Formula, Symmetry, Case, observed, Functional, Remark, Result
β-Li3TaO4, -, "substitutional selenium impurity at the oxygen site (Se_O) (site 4 of 4), 1 out of 16", undoped Li3TaO4 (C2/c): smallest direct gap 4.85 eV (diffuse reflectance), B1WC, -, calculated largest gap near E_F 3.774 eV; calculated electronic gap between occupied and empty levels 3.774 eV
orthorhombic Mg2Ir3Zn3, Amm2, -, -, BLYP, -, density of electronic states g(E) within roughly 0.4 eV on either side of the Fermi level 0.523 states/eV per atom
Mg2Cd2ZnS5, Cm, "(010) surface, 8.0 Å film", -, r2SCAN, -, electron affinity 3.55 eV
(001)-oriented tetragonal Mg2PdSn2 surface, I4_1/amd, film thickness 19.6 Å, -, HSE06, doubtful: it includes the strain energy of another functional's geometry, surface energy 0.79 J m⁻²
Pd8Al7Ir, P1, close pair, -, HISS, -, density of electronic states g(E) within roughly 0.4 eV on either side of the Fermi level 0.265 states/eV per atom
tetragonal Hf4ZrC2N3, I4mm, "neutral zirconium vacancy (V_Zr), periodic cell with 50 atoms", -, SG4, -, density of electronic states g(E) within roughly 0.4 eV on either side of the Fermi level 0.252 states/eV per atom
Tl2HfCl4Br2, C2/m, -, -, PBEsol, -, shear modulus (VRH average) 2.99 GPa; isotropic Young's modulus in the Voigt–Reuss–Hill (VRH) scheme 8.34 GPa; Poisson's ratio (Voigt–Reuss–Hill average) 0.397; polycrystalline longitudinal sound velocity 1.747 km s⁻¹; transverse acoustic velocity v_T in polycrystalline form 0.722 km s⁻¹; Debye temperature from elastic wave velocities 79.52 K
orthorhombic Nb4VW3, Cmmm, -, -, r2SCAN+SOC, -, density of electronic states g(E) within roughly 0.4 eV on either side of the Fermi level 0.966 states/eV per atom; enthalpy of mixing ΔH_mix from the Cmmm end members V5W3 and Nb5W3 29.49 meV/atom